formula, space group, system, functional, result, experiment
Cr3Sr2O5, "Cmmm, #65", -, LDA, density of states within about 0.2 eV of the Fermi energy 0.711 states/eV per atom; DOS spin polarization near EF 69.33 %; largest atomic spin magnetic moment 3.348 μ_B, -
GaMo4GeC2, "P-6m2, #187", "-4.5% uniaxial strain along [0001], other dimensions held", TM, density of states within about 0.2 eV of the Fermi energy 0.512 states/eV per atom, -
GaBa2Se, "Cmcm, #63", +3% shear strain between [100] and [001], PBEsol, density of states within about 0.2 eV of the Fermi energy 0.740 states/eV per atom; E(ε) − E(0) 2.772 meV per atom; shearing stress (τ) 0.855 GPa, -
Al6MoNb, "P4/mmm, #123", -, PBEsol, density of states within about 0.2 eV of the Fermi energy 0.497 states/eV per atom, -
BiIn4, "P-3m1, #164", -, PBEsol+D3(BJ), density of states within about 0.2 eV of the Fermi energy 0.418 states/eV per atom, -
MoCrGaC, P-3m1, -, HISS, density of states within about 0.2 eV of the Fermi energy 0.328 states/eV per atom, -
Ti2CoSb, P21/m, on the lattice of Zr2CoSb, optPBE-vdW, density of states within about 0.2 eV of the Fermi energy 0.958 states/eV per atom, -
TiZr4ScSi4, "P4/m, #83", -, r2SCAN, density of states within about 0.2 eV of the Fermi energy 0.900 states/eV per atom; shear modulus (VRH average) 90.80 GPa; Young's modulus E in the Hill approximation 221.9 GPa; C11 247.9 GPa; C12 76.02 GPa; C13 85.30 GPa, -
AgNiSn, F-43m, -, rSCAN, density of states within about 0.2 eV of the Fermi energy 0.504 states/eV per atom; average band velocity magnitude at EF 8.635 10⁵ m/s, -
Bi2FeScO6, P4/mmm, on the lattice of Bi2FeAlO6, PBEsol, density of states within about 0.2 eV of the Fermi energy 0.375 states/eV per atom; DOS spin polarization near EF -72.60 %; largest atomic spin magnetic moment 1.190 μ_B, -
manganese aluminum boride MAB phase, -, +2.4% biaxial strain in the (100) plane, PBEsol, density of states within about 0.2 eV of the Fermi energy 0.524 states/eV per atom; DOS spin polarization near EF 44.83 %; largest atomic spin magnetic moment 0.480 μ_B; E(ε) − E(0) 11.06 meV per atom; average in-plane stress (tensile positive) 8.296 GPa, "unstrained Mn2AlB2 (Cmmm): ordered moment 0.71 μB (for Mn, 1.6 K, neutron powder diffraction)"
ZnCu6Ni, "P4/mmm, #123", +0.75% biaxial strain in the (001) plane, optPBE-vdW, density of states within about 0.2 eV of the Fermi energy 0.366 states/eV per atom; E(ε) − E(0) 0.312 meV per atom; average in-plane stress (tensile positive) 0.745 GPa, -